{"compound": "2H-CuInO2", "space_group": "P63/mmc", "method": "GW (G0W0@PBE)", "calculated smallest direct gap [eV]": 1.883}
{"compound": "Y3Sc2AlN6", "space_group": "Cm", "method": "SCAN", "calculated smallest direct gap [eV]": 0.967}
{"compound": "In4Al2P3Sb3", "space_group": "Cm", "method": "r²SCAN", "calculated smallest direct gap [eV]": 0.534}
{"compound": "LuAl3O6", "space_group": "R3", "system": "+1.6% uniaxial strain along [1-100]", "method": "HSEsol", "calculated smallest direct gap [eV]": 6.510}
{"compound": "ordered Ti0.5Hf0.5O2", "space_group": "Cmmm", "system": "+1.6% biaxial strain in the (001) plane, other dimensions held", "method": "GLLB-SC", "calculated smallest direct gap [eV]": 4.251}
{"compound": "ordered CsCuBr1.5Cl1.5", "space_group": "Fmm2", "system": "on the lattice of Cs2Au2Br3Cl3", "method": "r2SCAN+D3(BJ)", "calculated smallest direct gap [eV]": 0.527}
{"compound": "Ga2B3N3P2", "space_group": "Cm", "system": "at 5 GPa", "method": "r²SCAN", "calculated smallest direct gap [eV]": 2.211}
{"compound": "ordered InP0.4As0.6", "space_group": "Imm2", "system": "+1.5% biaxial strain in the (010) plane", "method": "HSE06", "calculated smallest direct gap [eV]": 0.528, "measured": "InP0.4As0.6 (alloy, F-43m): band gap 0.79 eV (film, 77 K, photoluminescence)"}
{"compound": "indium monoselenide (InSe)", "system": "free-standing 2D crystal, +3% biaxial strain in its plane", "method": "PBE0@PBE", "calculated smallest direct gap [eV]": 2.212}
{"compound": "ordered Hf0.5Zr0.5O2", "space_group": "Cmmm", "method": "WC", "calculated smallest direct gap [eV]": 3.661}
{"compound": "K3RbNa4Te4", "space_group": "P-43m", "method": "PBE0", "calculated smallest direct gap [eV]": 3.542}
{"compound": "wurtzite tin carbide", "method": "GW (G0W0@PBE)", "calculated smallest direct gap [eV]": 1.536}
{"compound": "ordered In0.5Ga0.5AlO3", "space_group": "R3", "system": "-3.6% biaxial strain in the (10-10) plane, other dimensions held", "method": "HSE06@PBE", "calculated smallest direct gap [eV]": 5.707}
{"compound": "ordered Ga0.5Al0.5Sb", "space_group": "Cm", "system": "+3.6% uniaxial strain along [100], other dimensions held", "method": "PBEsol", "calculated smallest direct gap [eV]": 0.317}
{"compound": "Ba2BiTaO6", "space_group": "R-3", "method": "PBE0@PBE", "calculated smallest direct gap [eV]": 4.428, "measured": "Ba2BiTaO6 (R-3): band gap 3.2 eV (film, 40 nm, optical absorption)"}
{"compound": "ordered HfTe1.5S1.5", "system": "free-standing 2D crystal, +1% biaxial strain in its plane", "method": "r²SCAN", "remark": "doubtful: the gap is so narrow that the bands may be crossed or inverted", "calculated smallest direct gap [eV]": 0.134}
{"compound": "α-quartz SiO2", "space_group": "P3121", "method": "GW (G0W0@PBE)", "calculated smallest direct gap [eV]": 9.186, "measured": "SiO2 (P42/mnm): optical gap 8.75 eV (single crystal, 290 K, optical absorption threshold)"}
{"compound": "CdZn2O3", "space_group": "Cm", "system": "+1.5% shear strain between [100] and [010]", "method": "PBEsol+D3(BJ)", "calculated smallest direct gap [eV]": 0.173}
{"compound": "BaTiV2O8", "space_group": "I-4m2", "system": "at 1.5 GPa", "method": "LDA", "calculated smallest direct gap [eV]": 1.508}
{"compound": "ordered Ge0.75Si0.25", "space_group": "R3m", "system": "+2.4% biaxial strain in the (11-20) plane", "method": "HSEsol", "remark": "doubtful: the step to a band edge, which was taken from another method's bands, may not hold here", "calculated smallest direct gap [eV]": 0.653}
{"compound": "Pb2HfZrO6", "space_group": "P4/mmm", "system": "at 9 GPa", "method": "HSE06@PBE", "calculated smallest direct gap [eV]": 3.500}
{"compound": "ScSbO4", "space_group": "Cmmm", "system": "+5.4% shear strain between [001] and [010]", "method": "PBE", "calculated smallest direct gap [eV]": 1.415}
{"compound": "tetragonal rutile stannic oxide", "system": "+3% biaxial strain in the (001) plane", "method": "PBE0", "calculated smallest direct gap [eV]": 2.831, "measured": "SnO2 (P42/mnm): band gap 3.7 eV (n-type)"}
{"compound": "Cd3SeTe2", "space_group": "Imm2", "system": "-1.5% biaxial strain in the (010) plane", "method": "HSE06@PBE", "calculated smallest direct gap [eV]": 1.182}
{"compound": "Sn4S7Se", "space_group": "P3m1", "system": "+2.4% biaxial strain in the (0001) plane, other dimensions held", "method": "HSE06@PBE", "calculated smallest direct gap [eV]": 1.721}
{"compound": "Mg3SbBi", "space_group": "P3m1", "system": "-1.6% biaxial strain in the (0001) plane", "method": "PBE", "calculated smallest direct gap [eV]": 0.731}
{"compound": "PbSbAsO6", "space_group": "P312", "system": "-1.2% biaxial strain in the (0001) plane", "method": "HSE06", "calculated smallest direct gap [eV]": 3.851}
{"compound": "HgFI", "space_group": "P-4m2", "method": "HSE06@PBE", "calculated smallest direct gap [eV]": 1.445}
{"compound": "ordered W0.75Mo0.25O3", "space_group": "I4mm", "system": "-0.5% biaxial strain in the (001) plane", "method": "HSE06@PBE", "calculated smallest direct gap [eV]": 2.013}
{"compound": "ordered Si0.5Ge0.5", "space_group": "Pmm2", "system": "+1.6% biaxial strain in the (001) plane", "method": "mBJ", "calculated smallest direct gap [eV]": 1.094}
{"compound": "LaInO3", "space_group": "R-3c", "system": "-2% uniaxial strain along [0001]", "method": "PBEsol", "calculated smallest direct gap [eV]": 2.979}
{"compound": "gallium(III) phosphide (GaP)", "system": "-2% uniaxial strain along [110]", "method": "GW (G0W0@PBE)", "calculated smallest direct gap [eV]": 2.695, "measured": "unstrained GaP (F-43m): smallest direct gap 2.78 eV (298 K, at zone centre)"}